crystal	symmetry	method	remark	result	expt.
triclinic NaAgPb2F11	P-1, No. 2	r²SCAN	-	largest site-resolved magnetic moment 0.59 Bohr magnetons; saturation magnetic polarisation J_s 0.00 T; energetic preference for ferromagnetism over the lowest-lying alternative ordering 0.0 meV per magnetic atom	-
orthorhombic manganese(III) oxide hydroxide (MnO(OH))	Pnma, No. 62	r2SCAN+rVV10	-	largest site-resolved magnetic moment 3.20 Bohr magnetons; saturation magnetic polarisation J_s 0.00 T; energetic preference for ferromagnetism over the lowest-lying alternative ordering -65 meV per magnetic atom	-
CrNi	P4/mmm	r²SCAN	-	largest site-resolved magnetic moment 2.60 Bohr magnetons; saturation magnetic polarisation J_s 0.09 T; Fermi-level spin polarization magnitude 8 %	-
trigonal Ac2NiMnO6	P-3m1, No. 164	r2SCAN+U	the magnetic order is undecided	largest site-resolved magnetic moment 2.76 Bohr magnetons; saturation magnetic polarisation J_s 0.03 T; energetic preference for ferromagnetism over the lowest-lying alternative ordering 0.0 meV per magnetic atom	-
monoclinic CuCoF6	C2/m, No. 12	r2SCAN+U	-	largest site-resolved magnetic moment 3.08 Bohr magnetons; saturation magnetic polarisation J_s 0.00 T; energetic preference for ferromagnetism over the lowest-lying alternative ordering -197 meV per magnetic atom	-
rhombohedral Gd2CSe	R-3m, No. 166	r²SCAN	-	largest site-resolved magnetic moment 6.96 Bohr magnetons; saturation magnetic polarisation J_s 0.00 T; Fermi-level spin polarization magnitude 0.0 %; energetic preference for ferromagnetism over the lowest-lying alternative ordering -2 meV per magnetic atom	-
KNpO3	Pm-3m	GGA-PBE	-	largest site-resolved magnetic moment 1.84 Bohr magnetons; saturation magnetic polarisation J_s 0.29 T; Fermi-level spin polarization magnitude 100 %; energetic preference for ferromagnetism over the lowest-lying alternative ordering 50 meV per magnetic atom	-
FeNi	I41/amd	r²SCAN	-	largest site-resolved magnetic moment 3.02 Bohr magnetons; saturation magnetic polarisation J_s 1.90 T; Fermi-level spin polarization magnitude 69 %; energetic preference for ferromagnetism over the lowest-lying alternative ordering 108 meV per magnetic atom	FeNi (alloy, Fm-3m): ordered moment 2.6 μB (for Fe, neutron diffuse scattering); FeNi (fcc, Fm-3m): saturation magnetisation 1.6 T
SrCuMn2O6	C2/m	r²SCAN	-	largest site-resolved magnetic moment 2.49 Bohr magnetons; saturation magnetic polarisation J_s 0.00 T; energetic preference for ferromagnetism over the lowest-lying alternative ordering -16 meV per magnetic atom	-
trigonal CdNi2O3	P-3m1, No. 164	r2SCAN+U	-	largest site-resolved magnetic moment 1.68 Bohr magnetons; saturation magnetic polarisation J_s 0.00 T; energetic preference for ferromagnetism over the lowest-lying alternative ordering -83 meV per magnetic atom	-
monoclinic MgReO4	P2/c, No. 13	r²SCAN	-	largest site-resolved magnetic moment 0.43 Bohr magnetons; saturation magnetic polarisation J_s 0.18 T; Fermi-level spin polarization magnitude 100 %; energetic preference for ferromagnetism over the lowest-lying alternative ordering 1 meV per magnetic atom	-
orthorhombic CoPt	Pnma, No. 62	GGA-PBE	-	largest site-resolved magnetic moment 1.96 Bohr magnetons; saturation magnetic polarisation J_s 1.00 T; Fermi-level spin polarization magnitude 69 %; energetic preference for ferromagnetism over the lowest-lying alternative ordering 156 meV per magnetic atom	CoPt (CuAuI type, P4/mmm): ordered moment 1.6 μB (for Co, atomically ordered); CoPt (L1_0, P4/mmm): saturation magnetisation 1.02 T